{"compound": "Ti13W2O32", "space_group": "C2", "method": "r²SCAN+rVV10", "volume [Å³/atom]": 10.5}
{"compound": "ordered CuGa0.5Al0.5Te2", "space_group": "I-4", "method": "DFT-HSE06", "volume [Å³/atom]": 27.7}
{"compound": "Ce2ZrO6", "space_group": "Ccce", "method": "DFT-r2SCAN", "volume [Å³/atom]": 12.8}
{"compound": "Mg2Sc2Zr6C3N7", "space_group": "Cmmm", "method": "DFT-r2SCAN", "volume [Å³/atom]": 12.0}
{"compound": "TiTa2W5Hg", "space_group": "P4/nmm", "method": "DFT-r2SCAN", "volume [Å³/atom]": 16.9}
{"compound": "Ni6Hg2Cd2Zn3Al2", "space_group": "I4/mmm", "method": "DFT-r2SCAN", "volume [Å³/atom]": 14.3}
{"compound": "Mg3FeGeO6", "space_group": "C2", "method": "DFT-HSE06", "volume [Å³/atom]": 10.0}
{"compound": "Ti3TaC3Sb2", "space_group": "P21/m", "method": "DFT-r2SCAN", "volume [Å³/atom]": 15.2}
{"compound": "V8Ru4Pd3", "space_group": "I4/mmm", "method": "DFT-r2SCAN", "volume [Å³/atom]": 13.9}
{"compound": "ZnCN2", "space_group": "I-4m2", "method": "DFT-r2SCAN", "volume [Å³/atom]": 13.0, "experiment": "ZnCN2 (I-42d): volume 13.16 Å³/atom (293 K, diffraction)"}
{"compound": "BaBiMn3AlO7", "space_group": "P31c", "method": "DFT-HSE06", "volume [Å³/atom]": 14.6}
{"compound": "Ti2WB5", "space_group": "Cmcm", "method": "DFT-r2SCAN", "volume [Å³/atom]": 9.0}